DFT results

r2SCAN run on Gd3BiO3 (space group C2/m, monoclinic) finished: density = 8.81 g/cm³, energy above competing phases = 9 meV/atom, cohesive energy = 6.23 eV/atom
r2SCAN run on CrMnRuAl (space group F-43m) finished: largest atomic moment = 3.49 μB, magnetisation = 0.01 T, size of the spin polarisation at Fermi level = 82 %, lead of parallel spins over the best other order = -459 meV per magnetic atom
G₀W₀@r2SCAN run on Si3O5F2 (space group Ama2, orthorhombic), start: r²SCAN finished: least direct gap by G0W0 from r2SCAN = 10.75 eV, excess of the least direct gap over the band gap by G0W0 from r2SCAN = 0.18 eV
r2SCAN run on Sr2MnGaO5 (space group Pmn2_1, orthorhombic) finished: calculated least direct gap = 1.86 eV
r2SCAN run on TiNbN2 (space group R3m) finished: volume = 10.2 Å³ per atom
r2SCAN+rVV10 run on Na3SbO4 (space group P2/c, monoclinic) finished: calculated band gap = 3.09 eV
r2SCAN run on LiFe7N2 (space group I4/mmm, tetragonal) finished: density = 6.56 g/cm³, cohesive energy = 4.48 eV/atom, states at Fermi level = 0.366 per eV per atom
r2SCANh run on Sr2(SeO3)(SeO4) (space group P2_1/m, monoclinic) finished: calculated band gap = 5.52 eV
r2SCAN+rVV10 run on CsV3Te3 (space group P-1, triclinic) finished: volume = 28.9 Å³ per atom
HSE06 run on LiLu2NbO6 (space group Pmn21) finished: calculated band gap = 5.24 eV
r2SCAN run on LiAuO2 (space group I4_122, tetragonal) finished: volume = 11.7 Å³ per atom
PBE run on GdMg3 (space group Fm-3m, cubic) finished: shear modulus = 26 GPa, Young's modulus = 63 GPa
r2SCAN+rVV10 run on BaGeF4 (space group Aem2, orthorhombic) finished: density = 4.90 g/cm³, cohesive energy = 4.93 eV/atom
r2SCAN run on Fe2OsO6 (space group P-31m) finished: net magnetic moment = 0.89 μB per atom
r2SCAN+U run on Cr3(BO3)2 (space group P2/m) finished: formation energy = -2.17 eV per atom
r2SCAN+U run on RbLiMnO3 (space group P-1, triclinic) finished: net magnetic moment = 0.00 μB per atom
PBE run on LiMgPdH6 (space group F-43m, cubic) finished: net magnetic moment = 0.00 μB per atom
r2SCAN run on LaCoSi3 (space group I4mm, tetragonal) finished: volume = 16.7 Å³ per atom
r2SCAN+rVV10 run on GdReO4Br2 (space group Cmcm, orthorhombic) finished: formation energy = -2.02 eV per atom
HSE06 run on SrCuCrF7 (space group C2/c, monoclinic) finished: calculated least direct gap = 4.27 eV, density = 3.90 g/cm³
r2SCAN run on full-Heusler Fe2TaGa finished: formation energy = -0.15 eV per atom
r2SCAN run on BaLaRu2O6 (space group Cmmm, orthorhombic) finished: formation energy = -2.18 eV per atom
r2SCAN run on Sc2SnC (space group P63/mmc) finished: calculated band gap = 0.00 eV
r2SCAN run on OsIrCu2Zn4 (space group Amm2, orthorhombic) finished: shear modulus = 57 GPa, Young's modulus = 155 GPa
PBE run on TbRuB2 (space group Pnma, orthorhombic) finished: formation energy = -0.58 eV per atom
r2SCAN+D4 run on pyrophyllite-1Tc (AlSi2O5(OH)) finished: net magnetic moment = 0.00 μB per atom
r2SCAN+U run on K4NiPd3F12 (space group Im-3m, cubic) finished: calculated least direct gap = 1.99 eV
r2SCAN+rVV10 run on Mg3P2 (space group P-3m1, trigonal) finished: volume = 19.2 Å³ per atom [experiment: Mg3P2 (Pn-3m): volume 20.75 Å³/atom (diffraction)]
r2SCAN run on KRhSn2S6 (space group P-31m, trigonal) finished: net magnetic moment = 0.00 μB per atom
r2SCAN+U+rVV10 run on VMoCl6 (space group F222, orthorhombic) finished: volume = 23.9 Å³ per atom
the RPA on formation and cohesion (on PBEsol's orbitals) run on MgNiSi (space group Cmcm, orthorhombic) finished: formation energy by the RPA = -0.38 eV per atom
r2SCAN run on Rb2U2O7 (space group C2/m) finished: volume = 18.7 Å³ per atom [experiment: Rb2U2O7 (P21/c): volume 17.53 Å³/atom (diffraction)]